monoclinic GaYSe2 in Pm, no. 6 by mBEEF → calculated VBM–CBM gap 0.67 eV
trigonal Bi2AgNi in P-3m1, no. 164 by HSE06 → volume 22.5 A^3/atom
rock-salt PbSe, uniaxial strain ∥ [111]: -1.2% by r²SCAN (remark: without LO-TO splitting) → ω_max(Γ) 39 cm^-1 [experiment: unstrained PbSe (NaCl type, Fm-3m): zone-centre TO phonon = 44 cm⁻¹ (77 K)]
tetragonal NiCoZrSi2 in I-4m2, no. 119 by AM05 → electronic DOS in a window of about ±0.2 eV centered on the Fermi energy 0.776 states/eV per atom, spin polarisation of the electronic states near the Fermi level 4.62 %, largest local spin magnetic moment μ_spin 0.124 μ_B
rhombohedral Al2Ga2PAs3 in R3m, no. 160 by LDA → calculated VBM–CBM gap 1.10 eV
zinc-blende SiGe, biaxially strained by +2.4% in the (110) plane, cell otherwise fixed by PET-MAD-S 1.6 (machine-learned potential) (remark: without LO-TO splitting) → ω_max(Γ) 396 cm^-1 [experiment: Si0.5Ge0.5 (diamond-type random alloy, Fd-3m): highest zone-centre phonon = 490 cm⁻¹ (film, 300 K, Raman scattering)]
Ta3Mo4 in R3m by HSE06 → electronic DOS in a window of about ±0.2 eV centered on the Fermi energy 0.426 states/eV per atom
rhombohedral Al5InN4As2 in R3, no. 146, biaxially strained by +0.8% in the (0001) plane by PBE0 → calculated VBM–CBM gap 2.15 eV